ordered W0.75Mo0.25S2 [Pmm2, #25] was studied in PET-OMat-S+D3(BJ) (machine-learned potential), where its volume equals 18 Å³ per atom. Within HSE06@PBE, ordered KTa0.5Nb0.5O3 [P4mm, #99] (+1.5% uniaxial strain along [100], other dimensions held) is found to have a calculated lowest direct bandgap of 4.206 eV. Within r2SCAN meta-GGA, B2 PtAl [Pm-3m] is found to have a volume of 14 Å³ per atom. Within PET-OMAD-S (machine-learned potential), BaTiO3 [Amm2] (-1% biaxial strain in the (001) plane) is found to have a volume of 13 Å³ per atom. Experiment gives unstrained BaTiO3 (Amm2) a volume of 12.85 Å³/atom (diffraction). BiNaO2 [R-3m, #166] was studied in DFT (PBE), where its volume equals 16 Å³ per atom. In experiments on BiNaO2 (C2/c), the volume is 15.60 Å³/atom (diffraction). Within PBE+D3(BJ), AlB3Ga2N6 [Amm2, #38] (at 6 GPa) is found to have a longest Al–X distance (X = first-shell neighbor) of 1.712 Å and a ΔV/V0 of -11.80 %. Ge2Lu [Cmmm, #65] (+2% biaxial strain in the (100) plane) was studied in rev-vdW-DF2 (remark: doubtful: the cell isn't fully relaxed), where its volume equals 21 Å³ per atom. Within PET-OMAD-S (machine-learned potential), GeInNaS4 [P63, #173] is found to have a volume of 29 Å³ per atom. Within GFN1-xTB (tight binding), ordered Ga0.75In0.125Al0.125N [P-42m, #111] (-0.5% biaxial strain in the (001) plane) is found to have a ΔE vs. the undeformed cell of 0.284 meV atom⁻¹ and a mean biaxial stress (tension positive) of -0.696 GPa. CaPbTe2 [P4/mmm, #123] was studied in PET-OMAD-S (machine-learned potential), where its bulk modulus equals 41 GPa. Within r2SCAN meta-GGA, AgRu [P4/mmm, #123] is found to have a density of electronic states g(E) within roughly 0.2 eV on either side of the Fermi level of 1.296 states/eV per atom and an avg. Fermi velocity vF of 3.861 10⁵ m/s. ordered In0.5Ga0.5Te [I4/mcm, #140] (+2.4% uniaxial strain along [001]) was studied in DFT (PBEsol) (remark: doubtful), where its volume equals 29 Å³ per atom. Within DFT-LDA, fcc ruthenium is found to have a volume of 13 Å³ per atom. As measured, Ru (P63/mmc) has a volume of 13.57 Å³/atom (diffraction). Within PET-MAD-S 1.6 (machine-learned potential), Ba2SnPbO6 [P4/mmm] (-3% biaxial strain in the (100) plane) is found to have a volume of 14 Å³ per atom. TiSiO4 [Cmmm] (-0.8% biaxial strain in the (001) plane) was studied in HSE06 hybrid DFT, where its calculated VBM–CBM gap equals 2.7 eV. ordered In0.5GaAl0.5O3 [R3, #146] was studied in DFT (PBEsol), where its hole effective mass (harmonic mean over directions) equals 1.613 m0. Within MACE-MPA-0 (machine-learned potential), CuAgCl2 [P-4m2] (at 3 GPa) (remark: doubtful: it relaxed to a cell whose proportions differ from the given one's by over 8%) is found to have a lowest Γ-point phonon frequency excluding acoustic modes (imaginary reported as negative) of 19.14 1/cm. ordered Al1.5Ga0.5O3 [Cm, #8] (-4.5% biaxial strain in the (010) plane, other dimensions held) was studied in r2SCAN meta-GGA, where its ΔE vs. the undeformed cell equals 65.80 meV atom⁻¹ and its mean biaxial stress (tension positive) equals -26.37 GPa. rock salt yttrium monoselenide (+1.2% biaxial strain in the (001) plane) was studied in DFT (PBEsol), where its lowest Γ-point phonon frequency excluding acoustic modes (imaginary reported as negative) equals 197.8 1/cm. Ga4GeTe7 [P-3m1, #164] was studied in PBE+D3(BJ), where its density of electronic states g(E) within roughly 0.4 eV on either side of the Fermi level equals 0.439 states/eV per atom. Within HSE06 hybrid DFT, Ba3O9Ti2Zr [P4mm, #99] (at 20 GPa) is found to have a calculated lowest direct bandgap of 3.450 eV. Within MACE-MPA-0 (machine-learned potential), GeO6Pb2 [C2, #5] is found to have a volume of 14 Å³ per atom. ordered SnSe1.25S0.75 [Cm, #8] (+4.5% uniaxial strain along [001]) was studied in PBE+D3(BJ) (remark: doubtful), where its conduction-band effective mass equals 0.44 m0. Within DFT-LDA, AlGaO3 [Pm-3m, #221] is found to have a density of electronic states g(E) within roughly 0.2 eV on either side of the Fermi level of 0.447 states/eV per atom.